First-principles data

PBEsol gives In4Sn3O12 (P1) a calculated VBM–CBM gap of 1.0 eV. As measured, In4Sn3O12 (R-3) has an optical gap of 3.5 eV (rough estimate from transmission spectrum, degenerate n-type sputtered film, optical transmission). rev-vdW-DF2 gives a sheet of Sn2MgO3 (Pmmn, orthorhombic) (2-layer-thick film) a calculated VBM–CBM gap of 1.5 eV. r²SCAN+SOC gives the (010) surface of Zr2S3 (C2/m) (21.4 Å film) a calculated VBM–CBM gap of 0.0 eV. HSE06 gives Pt2HfMgSb2 (I-42d, tetragonal) a calculated VBM–CBM gap of 0.2 eV. HSE06 gives SnCu2Sc2 (Cmmm, orthorhombic) a calculated VBM–CBM gap of 0.0 eV. HSE06 predicts that the (10-10) surface of CaMgCu (P-62m) (13.0 Å film) has a calculated VBM–CBM gap of 0.0 eV. HISS predicts that CaLaPdCu (Pm) has a calculated VBM–CBM gap of 0.0 eV. GW (G0W0 from r²SCAN) predicts that a sheet of Ga2TeSe (P63mc) (2 layers) has a calculated VBM–CBM gap of 2.2 eV. Experimentally, GaTe0.5Se0.5 (alloy, monoclinic, C2/m) has a band gap of 1.8 eV (nanostructure, photoluminescence). PBEsol+DMFT predicts that V2Pd (P4/nmm) has a calculated VBM–CBM gap of 0.0 eV. HISS+SOC gives Al3CuNiPdZr2Hf (Pm, monoclinic) a calculated VBM–CBM gap of 0.0 eV. r²SCAN predicts that AlCu4Ti (Cmmm, orthorhombic) has a calculated VBM–CBM gap of 0.0 eV. HSE06 gives K2Al2SeSTe2 (C2) a calculated VBM–CBM gap of 3.5 eV. BEEF-vdW predicts that the (010) Al2ZnNiIr2Zr3 surface (Amm2, orthorhombic) (18.3-Å-thick slab) has a calculated VBM–CBM gap of 0.0 eV. PBEsol predicts that the (010) surface of SiGeO4 (Cmmm) (6.1 Å film) has a calculated VBM–CBM gap of 2.5 eV. HSE06 gives the (110) In4ZrSc5 surface (P4/mmm, tetragonal) (4.6-Å-thick slab) a calculated VBM–CBM gap of 0.0 eV. OFR2 predicts that Ga6Pt2Ni2La (Amm2, orthorhombic) has a calculated VBM–CBM gap of 0.0 eV.